According to DFT-PBEsol, Sr2ZrTiO6 [I4/m, #87] (remark: without LO-TO splitting) has a top zone-centre optical mode of 807 1/cm.
According to RPBE, a free-standing 2D crystal of VSSe (on the lattice of TiSSe) has a net spin moment of 0.3 μB/atom.
According to WC, MnFeNi6 [P4/mmm] (at 5 GPa) has a net spin moment of 1.2 μB/atom.
At the DFT-PBE level, cubic SrSnO3 shows a theoretical electronic band gap of 1.0 eV. Experimentally, SrSnO3 (Pnma) has a band gap of 3.9 eV (powder, 295 K, UV-Vis-NIR reflectance).
According to PBE0@PBE, ZnO [F-43m, #216] has a theoretical minimum direct band gap of 3.161 eV. Experiment gives it a band gap of 3.27 eV (zinc blende).
According to MS2, L10 PtZn [P4/mmm, #123] (at 9 GPa) has a theoretical electronic band gap of 0.0 eV.
At the DFT (LDA) level, MnFePtNi [Cmmm, #65] (at 3 GPa) (remark: doubtful) shows a net spin moment of 0.8 μB/atom.
According to LAK, TaTi2NiSi4 [Pm, #6] (remark: doubtful: it includes the strain energy of another functional's geometry) has a formation energy per atom of -0.4 eV/atom.
According to MACE-MPA-0 (machine-learned potential), In3GaAl2Sb6 [P-4m2] (+1% biaxial strain in the (001) plane) has a ΔE vs. the undeformed cell of 1.095 meV/atom and a mean biaxial stress (tension positive) of 0.530 GPa.
At the DFT-r2SCAN level, Li3AuCr2O6 [C2/m] shows a net spin moment of 0.0 μB/atom.
According to DFT-PBEsol, In3Al4P3As4 [R3m, #160] has a direction-averaged hole mass mh (harmonic mean) of 0.228 mₑ.
At the GFN1-xTB (tight binding) level, Si2GeSn [P-4m2] (-2% uniaxial strain along [001]) shows a volume per atom of 25 Å³/atom.
At the PBE0@PBE level, CdZnSe2 [P-4m2] shows a theoretical minimum direct band gap of 2.450 eV. Experimentally, CdZnSe2 (alloy, F-43m) has a band gap of 2.1 eV (experimental value quoted from Adachi's 2009 compilation).
According to PET-MAD-S 1.6 (machine-learned potential), PdAuPb4 [I422, #97] (-1.2% biaxial strain in the (001) plane) has a volume per atom of 25 Å³/atom.
At the DFT-PBEsol level, K2Sn2PSb [P3m1, #156] (remark: doubtful: the gap is so narrow that the bands may be inverted) shows an electron effective mass m* of 0.52 mₑ.
At the DFT-PBE level, C54-TiSi2 (-1.5% uniaxial strain along [100]) shows a d_max from Ti to its first coordination shell of 2.792 Å and a strain averaged over the two transverse directions of 0.224 %.
According to Tersoff (force field), GeSi2 [P3m1, #156] (-3% uniaxial strain along [0001], other dimensions held) has a ΔE vs. the undeformed cell of 11.04 meV/atom and a uniaxial tensile stress (negative in compression) of -5.746 GPa.
According to DFT (LDA), ZrNbN2 [I41/amd] (+1% biaxial strain in the (001) plane) has a DOS at the Fermi level of 0.454 states/eV per atom and a mean biaxial stress (tension positive) of 7.151 GPa.
At the DFT-PBEsol level, SrBi [Cmcm, #63] (at 3 GPa) shows an a of 4.700 Å, a cell parameter along the b axis of 12.17 Å, a length of lattice vector c of 4.618 Å, a density of 7.456 g/cm3, a ⟨dNN⟩ of 3.310 Å and a smallest first-neighbour distance of strontium of 3.310 Å.
According to DFT-PBEsol, Na3Hg [Fm-3m, #225] (at 4.5 GPa) has a lowest q = 0 optical phonon frequency ν_opt (minus sign if imaginary) of 100.0 1/cm.
According to DFT-PBE, Li2Ag4ZnPb [R-3m, #166] (-1.2% biaxial strain in the (0001) plane) has a N(E) within ~0.2 eV of EF of 0.279 states/eV per atom, a ΔE vs. the undeformed cell of 2.003 meV/atom and a mean biaxial stress (tension positive) of -1.451 GPa.
At the RPBE level, Cd2LiGe [F-43m, #216] (on the lattice of Mg2LiGe) shows a N(E) within ~0.2 eV of EF of 0.385 states/eV per atom and a Fermi velocity averaged over the Fermi surface of 9.412 10⁵ m/s.
At the DFT (LDA) level, GeSnSTe [Amm2] shows a volume per atom of 24 Å³/atom.
According to DFT-r2SCAN, NaH6TeO6F [R3, #146] (remark: doubtful) has a direction-averaged hole mass mh (harmonic mean) of 6.364 mₑ.